{"compound": "Co2WSi2", "space_group": "Fmmm", "method": "LDA", "volume per atom [A^3/atom]": 11.9}
{"compound": "Y2PtCuAl4", "space_group": "Amm2", "method": "r2SCAN", "volume per atom [A^3/atom]": 18.5}
{"compound": "ordered In0.6Al0.4P", "space_group": "I-4m2", "method": "LDA", "volume per atom [A^3/atom]": 22.7}
{"compound": "ZnO (zinc oxide)", "space_group": "R3m", "expt.": "ZnO (P63mc): volume = 11.80 Å³/atom (diffraction)", "method": "LDA", "volume per atom [A^3/atom]": 11.3}
{"compound": "CaIrO3-type magnesium metagermanate", "expt.": "MgGeO3 (C2/c): volume = 10.88 Å³/atom (293 K, diffraction)", "method": "r2SCAN", "volume per atom [A^3/atom]": 9.1}
{"compound": "TaVGa", "space_group": "Imma", "system": "(100)-plane biaxial strain: +0.5%", "method": "HSE06", "volume per atom [A^3/atom]": 15.2}
{"compound": "LuTaSe4", "space_group": "C2/c", "method": "PET-OMat-S (machine-learned potential)", "volume per atom [A^3/atom]": 24.5}
{"compound": "CsRbHCl", "space_group": "R3m", "system": "(0001)-plane biaxial strain: +1.6%", "method": "MS-PBEl", "volume per atom [A^3/atom]": 38.9}
{"compound": "Ni2CuAl2", "space_group": "P3m1", "method": "PET-OMat-S (machine-learned potential)", "volume per atom [A^3/atom]": 13.4}
{"compound": "YIrP2", "space_group": "I-4m2", "method": "PBEsol", "volume per atom [A^3/atom]": 17.7}
{"compound": "HfZrTiTe6", "space_group": "P3m1", "method": "r2SCAN+rVV10", "volume per atom [A^3/atom]": 29.5}
{"compound": "AlGa3SnSb2Te", "space_group": "Cm", "method": "HSE06", "volume per atom [A^3/atom]": 29.6}
{"compound": "Zr4CB3", "space_group": "P2/m", "method": "PBEsol", "volume per atom [A^3/atom]": 13.9}
{"compound": "Pt5IrGe2Si", "space_group": "Amm2", "method": "PBEsol", "volume per atom [A^3/atom]": 15.0}
{"compound": "NiPt", "space_group": "C2/m", "method": "SevenNet-0 (machine-learned potential)", "volume per atom [A^3/atom]": 13.5}
{"compound": "Ta2WRu3", "space_group": "Amm2", "method": "r2SCAN", "volume per atom [A^3/atom]": 15.5}
{"compound": "Ga4PAsSb2", "space_group": "Pmm2", "method": "LDA", "volume per atom [A^3/atom]": 24.2}
{"compound": "MoPt3", "space_group": "R-3m", "method": "r2SCAN", "volume per atom [A^3/atom]": 15.3}
{"compound": "In3Ga2Bi5", "space_group": "R3m", "method": "r2SCAN", "volume per atom [A^3/atom]": 36.0}
{"compound": "Pd4Se", "space_group": "P-421c", "system": "(001)-plane biaxial strain: -2%", "method": "SCAN+rVV10", "volume per atom [A^3/atom]": 15.3}
{"compound": "Ta2PdAu3", "space_group": "P4mm", "method": "MACE-MPA-0 (machine-learned potential)", "volume per atom [A^3/atom]": 17.1}
{"compound": "PdSeO4 (palladium selenate)", "space_group": "C2/c", "system": "uniaxial [100] strain of +2.4%", "method": "PBEsol", "volume per atom [A^3/atom]": 15.8}
{"compound": "AgAlSe2 (silver aluminium selenide)", "space_group": "P-4m2", "expt.": "AgAlSe2 (I-42d): volume = 23.83 Å³/atom (diffraction)", "method": "r2SCAN", "volume per atom [A^3/atom]": 24.5}
{"compound": "ScPdCoGa", "space_group": "F-43m", "method": "LAK", "remark": "not the ground state", "volume per atom [A^3/atom]": 15.7}
{"compound": "Fe2PtPd", "space_group": "P4/mmm", "system": "(001)-plane biaxial strain: +2.4%", "method": "SevenNet-l3i5 (machine-learned potential)", "volume per atom [A^3/atom]": 14.3}
{"compound": "ordered AlP0.6As0.4", "space_group": "R3m", "method": "r2SCAN+D4", "volume per atom [A^3/atom]": 21.3}
{"compound": "NbTi2", "space_group": "Fd-3m", "method": "r2SCAN", "volume per atom [A^3/atom]": 17.6}
{"compound": "HfPt2Si2", "space_group": "I4/mmm", "method": "TM", "volume per atom [A^3/atom]": 15.6}
{"compound": "AlGaCO", "space_group": "Pmm2", "method": "AM05", "volume per atom [A^3/atom]": 11.7}
{"compound": "rutile ruthenium(IV) oxide", "expt.": "volume = 10.46 Å³/atom (diffraction)", "method": "GAM", "volume per atom [A^3/atom]": 10.9}
{"compound": "ZnY2GeO6", "space_group": "R-3", "method": "r2SCAN+rVV10", "volume per atom [A^3/atom]": 11.0}
{"compound": "TiNbRu3Al", "space_group": "Amm2", "method": "PBEsol", "volume per atom [A^3/atom]": 14.3}